DFT results

DFT (PBEsol) run on NiV2O6 in C2/m, #12 finished: volume per atom = 12.3 Å^3/atom [lab value: NiV2O6 (P-1): volume 10.88 Å³/atom (diffraction)]
r2SCAN+D3(BJ) run on zinc-blende BP in F-43m, #216, (111) plane strained biaxially by -3.6% finished: volume per atom = 10.8 Å^3/atom [lab value: unstrained BP (F-43m): volume 11.77 Å³/atom (diffraction)]
PET-OMAD-S (machine-learned potential) run on CaMgTe2 in P4/mmm, #123 finished: volume per atom = 28.6 Å^3/atom
DFT (r2SCAN) run on CsKAuP in P21/m, at 4 GPa finished: volume per atom = 27.8 Å^3/atom
PET-OMAD-S+D3(BJ) (machine-learned potential) run on HfTiS4 in P2/m, #10 finished: volume per atom = 18.8 Å^3/atom
DFT (PBEsol) run on NaKH2 in R3m, #160 finished: volume per atom = 17.9 Å^3/atom
DFT (LDA) run on Si7Ge9 in P3m1, +0.8% uniaxial strain along [0001] finished: volume per atom = 20.9 Å^3/atom
DFT (PBEsol) run on ZrPt3Si2 in P6/mmm, #191 finished: volume per atom = 15.9 Å^3/atom
r2SCAN+D3(BJ)-ATM run on Bi2Si2O7 in C2/m finished: volume per atom = 13.7 Å^3/atom
DFT (r2SCAN) run on BaSrCa2O2Te2 in P3m1, #156 finished: volume per atom = 29.6 Å^3/atom
AM05 run on Ba5CaGa2O2 in I4/mmm, #139 finished: volume per atom = 29.4 Å^3/atom
r2SCAN+rVV10 run on BaAuNiAs2 in I-4m2, #119 finished: volume per atom = 21.5 Å^3/atom
SG4 run on MgCd4Te5 in R3m, #160 finished: volume per atom = 34.0 Å^3/atom
DFT (LDA) run on ScIn2YN4 in R3m, #160 finished: volume per atom = 12.4 Å^3/atom
BEEF-vdW run on Ni2AuCd in P4/mmm, #123 finished: volume per atom = 15.1 Å^3/atom
vdW-DF run on Zr2CN4 in P-3m1, #164 finished: volume per atom = 13.1 Å^3/atom
LAK run on ceria (CeO2) in Fm-3m, +2% biaxial strain in the (001) plane finished: volume per atom = 14.2 Å^3/atom [lab value: unstrained CeO2 (Fm-3m): volume 13.18 Å³/atom (298 K, diffraction)]
HSEsol run on CaNi3B in P4mm finished: volume per atom = 12.1 Å^3/atom
EAM (force field) run on Co4Ti3Ni in Im-3m finished: volume per atom = 13.4 Å^3/atom
PET-OMAD-S (machine-learned potential) run on Au2CdSiTe4 in I-42m, #121 finished: volume per atom = 30.4 Å^3/atom
DFT (PBEsol) run on PdNiSi4 in R-3m, #166 finished: volume per atom = 14.5 Å^3/atom
r2SCAN+D3(BJ) run on LiAgS in Pmn21 finished: volume per atom = 17.3 Å^3/atom
PET-OMat-S (machine-learned potential) run on Pb3MgSe4 in P4/mmm, #123 finished: volume per atom = 28.1 Å^3/atom
PET-MAD-S 1.6 (machine-learned potential) run on HfAu4Zn in Cmmm, #65 finished: volume per atom = 17.6 Å^3/atom